Simulation summary

| crystal | space group | functional | result | experiment |
|---|---|---|---|---|
| zinc-blende gallium arsenide | F-43m, cubic | r2SCAN | elastic constant (C11) 117 GPa; elastic constant (C12) 50.0 GPa; elastic constant (C44) 60.4 GPa | C11 122.1 GPa (zincblende), C12 56.6 GPa (zincblende), C44 59.44 GPa (single crystal, 300 K) |
| C8H6Cl4CuN4 | P21/c | r2SCAN+rVV10 | elastic constant (C44) 20.2 GPa; elastic constant (C55) 4.8 GPa; elastic constant (C66) 5.4 GPa; elastic constant (C15) -0.2 GPa; elastic constant (C25) -2.6 GPa; elastic constant (C35) -0.2 GPa | - |
| intermetallic Mg2Pd3Ga2 | C2/m, monoclinic | r2SCAN | elastic constant (C46) 3.6 GPa | - |
| TiTaWMo | F-43m | r2SCAN | elastic constant (C11) 305 GPa; elastic constant (C12) 174 GPa; elastic constant (C44) 48.1 GPa | - |